Calculated properties

| compound | symmetry | case | method | calculated Eg [eV] | measured |
|---|---|---|---|---|---|
| As₂Ga₂InSb | No. 156 | (112̄0) surface, 6.4 Å thin film | hybrid DFT (HSE06) | 0.9 | - |
| AuCuSn₂ | No. 44 | (0 1 0) surface, 16.0 Å thin film | PW91 | 0.0 | - |
| cinnabar-type HgTe | - | (101̄0) surface, 5.5 Å thin film | HSE06@PBE | 0.9 | bulk HgTe (F-43m): band gap = 0.0 eV (300 K) |
| MgHgS2 | P-4m2 | - | HSE06@PBE | 2.1 | - |
| orthorhombic BaBr₂ | No. 62 | - | DFT-PBEsol | 4.1 | - |
| α-CTa₂ | - | (101̄0) surface, 10.7 Å thin film | rev-vdW-DF2 | 0.0 | bulk CTa2 (P-3m1): band gap = 0 eV (a metal, no gap) |
| corundum-type In₂O₃ | - | (0001) surface, 9.7 Å thin film | HSE06@PBE | 2.8 | bulk In2O3 (corundum (α), R-3c): optical gap = 3.7 eV |
| monoclinic InSe | No. 12 | ultrathin sheet, 3L | HSE06@PBE | 2.0 | InSe (rhombohedral gamma, R3m): band gap = 1.34 eV (few layers, 12 nm, photoluminescence) |
| trigonal Te | No. 154 | (0001) surface, 10.0 Å thin film | hybrid DFT (HSE06) | 0.0 | bulk Te (P3121): band gap = 0.32 eV (300 K, direct) |
| Al₂Cu | No. 65 | (0 1 0) surface, 5.8 Å thin film | PW91 | 0.0 | bulk Al2Cu (Al2Cu type, I4/mcm): band gap = 0 eV (a metal, no gap) |
| AlGa₂InP₄ | No. 8 | (0 1 0) surface, 5.9 Å thin film | HSE06@PBE | 1.9 | - |
| S₄SeSi₂Sn₂Te₃ | - | ultrathin sheet | hybrid DFT (HSE06) | 0.0 | - |
| CaO₃Se | No. 62 | (1 1 0) surface, 7.8 Å thin film | HSE06@PBE | 5.6 | - |
| Sb2Se3 | Pnma | sheet, 1 layer | r2SCAN+D4 | 1.0 | bulk Sb2Se3 (orthorhombic, Pnma): band gap = 1.2 eV |
| Nb₄S₅Se₃ | - | ultrathin sheet | DFT-PBE | 0.0 | - |
| Ag₂As₂Sr | No. 129 | (1 0 0) surface, 4.4 Å thin film | DFT-PBEsol | 0.0 | - |